Calculated properties

PBE0@PBE gives MgIn2Se4 [R-3m] a computed widest gap near the Fermi level of 1.867 eV and a computed gap between filled and empty levels of 1.867 eV.
r2SCAN meta-GGA gives a neutral tungsten monovacancy (V_W) in WMoTe₄ [Pmma] (24-atom cell, from the pure elements) (remark: doubtful: it includes the strain energy of another functional's geometry) a formation energy of 2.66 eV.
DFT (PBEsol) predicts that HfZr₂In₃C₆ [Pm] has a density of 8.216 g/cm³, a mean distance to the nearest neighbour of 2.319 Å, a lattice constant a of 5.650 Å, a lattice constant b of 3.381 Å, a lattice constant c of 8.228 Å and a β of the conventional cell of 91.51 °.
DFT (PBE) gives L10 PtMn a net magnetic moment of 2.20 μB per atom.
Experimentally, CaTe (Fm-3m) has an optical gap of 4.1 eV. HSE06 hybrid DFT predicts that rocksalt CaTe [Fm3̄m] has a computed band gap of 2.25 eV.
When C (graphene, P63/mmc) is measured, the work function is 4.6 eV (monolayer). DFT-LDA predicts that a sheet of C [Fmmm] (1 layer) (remark: doubtful) has a work function of 4.49 eV.
PET-OMat-S (machine-learned potential) gives TiRuNiAl [P4mm] a volume of 13.6 Å³ per atom.
rVV10 gives Sn₃WS₄Se₄ [P6̄m2] (remark: doubtful: the cell and its end members may not have kept one structure) an energy of mixing from WSSe and SnSSe in the P-6m2 structure of 110.4 meV/atom.
PW91 gives a (111) film of Ir₂P (about 10 Å thick, with Ru for the outermost Ir) a density of states within about 0.2 eV of the Fermi level of 0.797 states/eV per atom.
DFT (PBEsol) predicts that a CoNiCu(010) slab [Imm2] (5.4 Å film) has a work function of 4.55 eV.
SevenNet-l3i5 (machine-learned potential) predicts that In₂GaAlO₆ [R3] has a formation energy of -1.95 eV per atom.
DFT (PBEsol) predicts that EuCo9Si2 [I41/amd] (remark: doubtful) has a density of states within about 0.4 eV of the Fermi level of 1.642 states/eV per atom and a spin polarisation near the Fermi level of -1.96 %.
DFT (PBEsol) predicts that HfZrGe₂O₈ [I4̄m2] has a mean electron effective mass of 0.47 electron masses.
Experiment gives Al (Fm-3m) a mean surface energy of 1.14 J/m² (in ultra high vacuum or helium). DFT (PBEsol) gives a hcp Al(101̄0) slab (14.8 Å film) a surface energy of 0.98 J/m².
DFT (PBEsol) gives CdSnSi₂O₇ [C2] a hole mass (harmonic mean over directions) of 1.782 m_e.
r2SCAN meta-GGA gives a neutral Sb vacancy (5-fold site) in CuZr2Sb3 [P-4m2] (24-atom cell) a density of states within about 0.4 eV of the Fermi level of 0.594 states/eV per atom.
HSE06@PBE gives a BaNa₂S₂(112̄0) slab [P3̄m1] (9.1 Å film) a computed band gap of 3.36 eV.
In experiments on Ca2PbO4 (Pbam), the optical gap is 2.94 eV (from a Tauc plot, at an unstated temperature, by diffuse reflectance, on a powder). DFT (PBE) predicts that Ca₂PbO₄ [Pbam] has a computed band gap of 1.49 eV.
PET-OMAD-S (machine-learned potential) predicts that a face-centered cubic Rh(110) slab (8.0 Å film) has a surface energy of 2.63 J/m².
DFT-LDA gives a sheet of MgZnBr4 [C2/m] (1 layer) an electron affinity of 3.82 eV.
DFT (PBE) gives the (11-20) surface of InGaNSb [R3m] (3.9 Å film) an ionization potential of 4.91 eV.
DFT (PBEsol) gives Li₄Fe₄P₂SbAs [I4mm] a formation energy of -0.50 eV per atom.
rev-vdW-DF2 gives a sheet of FeOCl [Pmmn] (1 layer) a density of states within about 0.2 eV of the Fermi level of 1.027 states/eV per atom, a spin polarisation near the Fermi level of -45.88 % and a largest spin moment on one atom of 3.357 μB.
RPBE gives a sheet of W₄TeS₇ (remark: doubtful) an ionization potential of 5.51 eV.